La2BiAlO6 (No. 123)
functional: HSE03
computed band gap: 0.00 eV

A15 Nb3Ga
functional: SCAN
computed band gap: 0.00 eV
experiment: band gap 0 eV (a metal, no gap)

PbBi4Te7 (No. 164)
functional: r²SCAN
computed band gap: 0.55 eV
experiment: band gap 0.2 eV

rock-salt indium nitride
functional: HSE06
computed band gap: 0.94 eV
experiment: InN (phase not stated): band gap 0.7 eV (298 K, low doping, approximate)

HfSeTe, sheet, in-plane strain: +1.5%, biaxial
functional: r²SCAN
computed band gap: 0.51 eV

HfWZrC3 (P-3m1), at 15 GPa
functional: r²SCAN
computed band gap: 0.00 eV

ZrSiC2 (P3m1)
functional: r²SCAN
computed band gap: 1.14 eV

Pb2ZnSe3 (No. 139)
functional: LDA
computed band gap: 0.00 eV

Li4PCl (No. 166), biaxially strained by -3% in the (0001) plane
functional: GLLB-SC
computed band gap: 2.46 eV

SnGe4O5 (No. 139)
functional: GGA-PBE
computed band gap: 0.00 eV

V6AlSb (Pm-3), on the lattice of Nb6AlSb
functional: GGA-PBE
computed band gap: 0.00 eV

TiCo2Al (No. 123), under uniaxial strain of -3% in the [001] direction
functional: RPBE
computed band gap: 0.00 eV

marcasite iron disulfide (No. 58), under uniaxial strain of +0.8% in the [001] direction
functional: PBE0
computed band gap: 2.78 eV

Pb4ICl7 (No. 6)
functional: GGA-PBE
computed band gap: 3.13 eV

gallium nitride
functional: PBEsol0
computed band gap: 3.44 eV
experiment: band gap 3.4 eV (wurtzite, optical)

AuAlSe2 (No. 31), under uniaxial strain of -2.4% in the [100] direction
functional: PBE0@PBE
remark: doubtful: the step to a band edge, which was taken from another method's bands, may not hold here
computed band gap: 1.50 eV

In4Se3S (No. 160), under biaxial strain of -2.4% in the (0001) plane, other dimensions fixed
functional: HSE06
computed band gap: 1.15 eV

cubic perovskite strontium zirconate
functional: GW (G0W0@LDA)
computed band gap: 5.08 eV

SnSiO4 (No. 7)
functional: GW (G0W0@PBEsol)
computed band gap: 5.15 eV

SiO2 (I41/amd)
functional: PBE0
computed band gap: 8.70 eV
experiment: SiO2 (phase not stated): band gap 9.0 eV (300 K)

GaSbPAs (No. 160)
functional: SCAN
computed band gap: 0.24 eV

ScInN2 (No. 123)
functional: LDA
computed band gap: 0.55 eV

strontium titanate (No. 99)
functional: mBJ
computed band gap: 2.86 eV
experiment: SrTiO3 (perovskite, Pm-3m): band gap 3.26 eV

MgCdZnO3 (No. 156)
functional: PBE0
computed band gap: 3.23 eV

spinel ZnCr2Se4
functional: GGA-PBE
remark: doubtful: the gap is so narrow that the bands may be crossed or inverted
computed band gap: 0.10 eV
experiment: optical gap 1.3 eV (spinel, 298 K)

CrB-type ZrNi, pressure: 10 GPa
functional: PW91
computed band gap: 0.00 eV
experiment: ZrNi (CrB type, Cmcm) at ambient pressure: band gap 0 eV (a metal, no gap)

CdZnNb2S7 (No. 5)
functional: HSE06@PBE
computed band gap: 1.64 eV

BiSbSeTe2 (No. 11), under uniaxial strain of +2.4% in the [100] direction
functional: PBE+D3(BJ)
computed band gap: 0.00 eV

KF (Fm-3m), +2% uniaxial strain along [001], other dimensions held
functional: HSE06
computed band gap: 8.15 eV
experiment: unstrained KF (rock-salt, Fm-3m): band gap 11.0 eV (approximate)

HfTi2NbN4 (Pmm2), at 4.5 GPa
functional: GGA-PBE
computed band gap: 0.00 eV

InGaAl2O6 (No. 146), under biaxial strain of -3.6% in the (0001) plane, other dimensions fixed
functional: PBE+D3(BJ)
computed band gap: 3.34 eV

In4P2AsSb (No. 8)
functional: HSEsol
remark: doubtful: the step to a band edge, which was taken from another method's bands, may not hold here
computed band gap: 0.00 eV